Simulation summary

Task: estimate the GGA-PBEsol result for RhCu (space group Pmma).
Answer: net magnetization 0.4 μ_B/atom

Task: estimate the PET-OMAD-S (machine-learned potential) result for Ge3Si (space group P-6m2) (-1.5% uniaxial strain along [0001]).
Answer: minimum optical phonon frequency ω_min at the Γ point (imaginary modes negative) 49.78 cm-1

Task: estimate the GGA-PBEsol result for Ag₂AuSn (space group Pmm2).
Answer: E_f -0.1 eV per atom

Task: estimate the GGA-PBEsol result for Cu2SeSO8 (space group Amm2).
Answer: net magnetization 0.2 μ_B/atom

Q: What does PBE+U give for Ag₂CoGe₂O₆ (space group Fdd2)?
A: The lattice parameter a is 7.461 Å, the b is 22.24 Å and the lattice constant c is 7.976 Å.

Q: What does optB88-vdW give for ZrVMo₂Si₄ (space group Pmm2) (on the lattice of ZrTiMo2Si4)?
A: The electronic density of states near the Fermi level (within about 0.2 eV) is 0.664 states/eV per atom.

Q: What does PET-OMat-S (machine-learned potential) give for cubic cesium lead bromide (space group Pm-3m) (+3% biaxial strain in the (111) plane, other dimensions held) (remark: without LO-TO splitting)?
A: The maximum zone-center phonon frequency (no LO-TO splitting) is 52 cm-1.

Q: What does GGA-PBEsol give for CsPbIClBr (space group Pmmm) (remark: doubtful)?
A: The direction-averaged optical dielectric constant is 4.381 and the directionally averaged long-wavelength refractive index is 2.093.

Q: What does GGA-PBE give for boron nitride (space group P-6m2)?
A: The electronic density of states near the Fermi level (within about 0.2 eV) is 0.219 states/eV per atom and the average Fermi velocity is 8.685 10⁵ m/s.

In the lab, Ta (Im-3m) shows a shear modulus of 68.6 GPa (bcc), a Young's modulus of 185 GPa (bcc), a C11 of 267 GPa (bcc, single crystal, 298 K) and a C12 of 154.46 GPa (cubic, single crystal, 298 K).
Task: estimate the r2SCAN meta-GGA result for body-centered cubic tantalum.
Answer: electronic density of states near the Fermi level (within about 0.2 eV) 1.254 states/eV per atom, average Fermi velocity 6.184 10⁵ m/s, shear modulus (VRH average) 67.37 GPa, Young's modulus (Voigt–Reuss–Hill average) 182.1 GPa, C11 276.5 GPa and C12 168.9 GPa

Task: estimate the GGA-PBEsol result for TiW₆ (space group Fmmm).
Answer: E_f 0.0 eV per atom

Task: estimate the r2SCAN meta-GGA result for Ir₂CoNi₅Si₈ (space group Pm) (+2% uniaxial strain along [010]).
Answer: electronic density of states near the Fermi level (within about 0.4 eV) 0.280 states/eV per atom, ΔE vs. the undeformed cell 1.839 meV/atom and uniaxial stress (+ tensile, − compressive) 1.916 GPa

Q: What does PET-OMAD-S (machine-learned potential) give for Hf2SiGe (space group Pmmm) (remark: without LO-TO splitting)?
A: The maximum zone-center phonon frequency (no LO-TO splitting) is 320 cm-1.

Q: What does HSE06 hybrid DFT give for Mg2SnGeO6 (space group R3)?
A: The calculated direct band gap is 4.764 eV.

Task: estimate the PBEsol+D3(BJ) result for beta-potassium carbonate (space group C2/c) (remark: doubtful).
Answer: hole eff. mass (directional harmonic avg.) 3.106 m₀

Task: estimate the r2SCAN meta-GGA result for Nb₂Ge (space group P-3m1) (remark: doubtful: it includes the strain energy of another functional's geometry).
Answer: E_f 0.0 eV per atom

Q: What does GGA-PBEsol give for Mg2GeSiN4 (space group Pc) (-0.8% uniaxial strain along [100])?
A: The lattice parameter a is 5.044 Å, the b is 6.569 Å, the lattice constant c is 5.385 Å, the mass per unit volume is 3.823 g/cm^3, the avg. NN distance rNN is 1.856 Å and the shortest N–X distance (X in the first shell) is 1.747 Å.

Task: estimate the GGA-PBEsol result for TaNb₂VO₁₀ (space group P-4) (remark: doubtful).
Answer: hole eff. mass (directional harmonic avg.) 1.785 m₀

Task: estimate the WC result for K₂NaCl₃ (space group I4/mmm) (-3% biaxial strain in the (001) plane).
Answer: hole eff. mass (directional harmonic avg.) 1.732 m₀

Q: What does GGA-PBEsol give for an atomically thin sheet of Sb₆STe₈ (+1.6% biaxial strain in its plane)?
A: The ΔE vs. the undeformed cell is 3.540 meV/atom and the mean in-plane stress (σxx + σyy)/2 (negative in compression) is 1.167 N/m.

Task: estimate the r²SCAN+rVV10 result for NbMo3S7Se (space group Pm).
Answer: electronic density of states near the Fermi level (within about 0.4 eV) 0.272 states/eV per atom

Q: What does WC give for In₂GaAlO₆ (space group P-6m2) (at 6 GPa)?
A: The calculated direct band gap is 2.199 eV.

Q: What does GFN1-xTB (tight binding) give for CSi₇ (space group R3)?
A: The minimum optical phonon frequency ω_min at the Γ point (imaginary modes negative) is 161.9 cm-1.

Task: estimate the GGA-PBE result for ScInN₂ (space group R-3m).
Answer: E_f -0.8 eV per atom

In the lab, unstrained CaS (NaCl type, Fm-3m) shows a smallest direct gap of 5.34 eV (single crystal, 2 K, direct gap at X point).
Task: estimate the WC result for rock-salt CaS (space group Fm-3m) (+1.5% biaxial strain in the (001) plane).
Answer: calculated direct band gap 3.078 eV

Q: What does DFT-LDA give for Mg₂AgCd (space group Fm-3m)?
A: The electronic density of states near the Fermi level (within about 0.2 eV) is 0.261 states/eV per atom and the average Fermi velocity is 13.00 10⁵ m/s.

Task: estimate the r2SCAN meta-GGA result for Ba₃ZrTi₂O₉ (space group Pmm2) (at 1.5 GPa).
Answer: lattice parameter a 4.067 Å, b 12.07 Å, lattice constant c 4.138 Å, mass per unit volume 6.074 g/cm^3, avg. NN distance rNN 2.122 Å and shortest Ba–X distance (X in the first shell) 2.796 Å

Task: estimate the GGA-PBEsol result for BeHgZn₂Te₄ (space group Pm) (+4.5% biaxial strain in the (001) plane, other dimensions held).
Answer: ΔE vs. the undeformed cell 36.10 meV/atom and average in-plane stress (tensile positive) 4.230 GPa

Task: estimate the PET-MAD-S 1.6 (machine-learned potential) result for K₂TaNbO₆ (space group P4/mmm) (+1% biaxial strain in the (110) plane) (remark: without LO-TO splitting).
Answer: maximum zone-center phonon frequency (no LO-TO splitting) 705 cm-1

As measured, unstrained AlSb (F-43m) has a hole mass of 0.39 m_e.
Task: estimate the GLLB-SC result for wurtzite AlSb (space group P63mc) (+0.5% biaxial strain in the (11-20) plane).
Answer: hole eff. mass (directional harmonic avg.) 0.248 m₀

Q: What does PET-OMAD-S+D3(BJ) (machine-learned potential) give for Mo₄S₃Te₅ (space group Pm) (+3% biaxial strain in the (001) plane)?
A: The ΔE vs. the undeformed cell is 22.01 meV/atom and the average in-plane stress (tensile positive) is 5.441 GPa.

Measurements on Sn2OF2 (C2/m) find a = 9.296, b = 8.076, c = 5.074 Å (diffraction structure determination, on the paper's own axes).
Q: What does rev-vdW-DF2 give for Sn₂OF₂ (space group C2/m) (+0.8% biaxial strain in the (100) plane)?
A: The b is 7.969 Å and the lattice constant c is 5.221 Å.